Simulation summary

Q: What does r²SCAN give for Cu2HgSnS2Se2 (space group C2)?
A: The cell volume per atom is 23.0 Å^3/atom.

In experiments on CdSe (F-43m), the electron mass is 0.119 m_e (film, doped, 10.5 nm, 4.2 K, cyclotron resonance).
Task: estimate the GGA-PBEsol result for zinc-blende CdSe (under biaxial strain of +2.4% in the (110) plane, other dimensions fixed).
Answer: conduction-band effective mass 0.04 mₑ

Q: What does DFT-LDA give for BaSrTe2O8 (space group P-3m1)?
A: The cell volume per atom is 19.4 Å^3/atom.

Task: estimate the PET-MAD-S 1.6 (machine-learned potential) result for Pb2BiSbTe5 (space group P1).
Answer: G_VRH 13.10 GPa, Young's modulus (Voigt–Reuss–Hill average) 32.50 GPa, Poisson's ratio from the Hill-averaged bulk and shear moduli 0.240, longitudinal sound speed in the polycrystalline material 2.341 km s⁻¹, transverse sound velocity vt of the polycrystalline aggregate 1.369 km s⁻¹ and Debye temperature from elastic constants 136.2 K

Q: What does PET-OMat-S (machine-learned potential) give for Hg3STe2 (space group P1)?
A: The cell volume per atom is 32.1 Å^3/atom.

Q: What does BEEF-vdW give for CrPt4Au3 (space group I4/mmm) (remark: doubtful: it includes the strain energy of another functional's geometry)?
A: The E_f is 0.02 eV atom⁻¹.

Q: What does r²SCAN give for Co3NiCu2 (space group P4mm)?
A: The E_f is 0.05 eV atom⁻¹.

Q: What does r²SCAN give for HfNb2MoC4 (space group C2/m) (+1.5% uniaxial strain along [001])?
A: The cell volume per atom is 11.4 Å^3/atom.

Q: What does GGA-PBEsol give for HfCo2Ga (space group Pm-3m)?
A: The ρ is 11.43 g cm⁻³, the ⟨dNN⟩ is 2.543 angstrom and the a-axis length is 5.970 angstrom.

Q: What does HSE give for Sr4In3AuN4 (space group I4mm) (biaxially strained by +0.75% in the (001) plane)?
A: The electronic DOS in a window of about ±0.4 eV centered on the Fermi energy is 0.199 states/eV per atom.

Task: estimate the GGA-PBEsol result for AlO (space group Imm2) (remark: doubtful).
Answer: conduction-band effective mass 0.57 mₑ

Task: estimate the PET-OMat-S (machine-learned potential) result for Ba2PbS3 (space group P-3m1) (ordering with P3m1 symmetry, 33% of pairs unlike).
Answer: cell volume per atom 31.4 Å^3/atom